monoclinic RhIrO4 (space group P2_1/c) by PBEsol, quasi-harmonic to first order → αL (directional mean, 300 K, PBEsol) 3.8 ×10⁻⁶ K⁻¹, PBEsol mean coefficient of linear thermal expansion (CLTE) between 300 and 1000 K 5.4 ×10⁻⁶ K⁻¹, Grüneisen γ (PBEsol, 300 K) 1.08, PBEsol temperature derivative of pressure at constant volume at 300 K 3.03 MPa/K
rhombohedral Cr3VO6 (space group R3) by PBE → mass density 5.15 g/cm3, E_compound − E_competing phases 19 meV atom⁻¹, cohesion energy 5.68 eV/atom, DOS at the Fermi level 0.54 per eV per atom
tetragonal AlP3O9 (space group I-42d) by r2SCAN+rVV10 → cell volume per atom 16.0 Å^3/atom [measured: AlP3O9 (P21/c): volume 13.98 Å³/atom (296 K, diffraction)]
tetragonal BaFe2GeP (space group I4mm) by r2SCAN → formation energy -0.49 eV/atom
tetragonal Li2ZnSiO4 (space group P-42m) by r2SCAN → incompressibility 109 GPa
orthorhombic Lu3TaO7 (space group Amm2) by r2SCAN → formation energy -3.62 eV/atom
monoclinic CsUO3Cl (space group P2_1/m) by HSE06 → calculated band-gap energy 3.79 eV
Cs2GaBi (space group C2/c) by PBE → mass density 4.59 g/cm3, E_compound − E_competing phases 70 meV atom⁻¹, cohesion energy 1.91 eV/atom, DOS at the Fermi level 0.11 per eV per atom
tetragonal LiTiF5 (space group P4/n) by r2SCAN+rVV10 → incompressibility 30 GPa
hexagonal KBaBi (space group P6_3/mmc) by HSE06 → calculated smallest valence-to-conduction band separation at the same k-point 0.36 eV
orthorhombic Ra2MgS3 (space group Pnma) by r2SCANh → formation energy -2.11 eV/atom
ScPt2Ag (space group Fm-3m) by PBE → mass density 13.14 g/cm3, E_compound − E_competing phases 143 meV atom⁻¹, cohesion energy 5.12 eV/atom, DOS at the Fermi level 0.56 per eV per atom
tetragonal MgZr2Ru4In (space group P4/mmm) by r2SCAN → magnetization M 0.00 Bohr magnetons per atom
tetragonal Li2BeO2 (space group I-42d) by r2SCANh → calculated smallest valence-to-conduction band separation at the same k-point 7.41 eV, mass density 2.38 g/cm3, E_compound − E_competing phases -9 meV atom⁻¹
C14 Laves phase Li2Ca (space group P63/mmc) by r2SCAN → magnetization M 0.00 Bohr magnetons per atom
monoclinic VP2O7 (space group C2) by r2SCAN+U → max. atomic moment 0.82 μ_B, magnetization 0.10 T, E(lowest non-FM order) − E(FM) 1 meV per magnetic atom
monoclinic LuCu2ScS4 (space group P2/m) by HSEsol → calculated band-gap energy 1.99 eV
tetragonal Rb3NiO2 (space group P4_2/mnm) by r2SCAN → cell volume per atom 24.0 Å^3/atom
orthorhombic MnCl2 (space group Pnnm), double counting: following, kelvin: 600 by PBEsol+DMFT at 600 K → DMFT magnetic-ion character of the band-edge states (lesser of the two edge values, 0 if there is no gap or a broad band defines it) 0.0 %
YNb3O6 (space group P6322) by PBE → formation energy -2.72 eV/atom
trigonal RuPd2 (space group P-3m1) by LDA → mass density 12.57 g/cm3, DOS at the Fermi level 1.78 per eV per atom
orthorhombic NaCdSb (space group Pnma) by r2SCAN → mass density 5.29 g/cm3, cohesion energy 2.01 eV/atom
triclinic InSiI5 (space group P-1) by r2SCAN+rVV10 → magnetization M 0.00 Bohr magnetons per atom
triclinic TlPbSbO3 (space group P-1) by r2SCAN+rVV10 → formation energy -1.23 eV/atom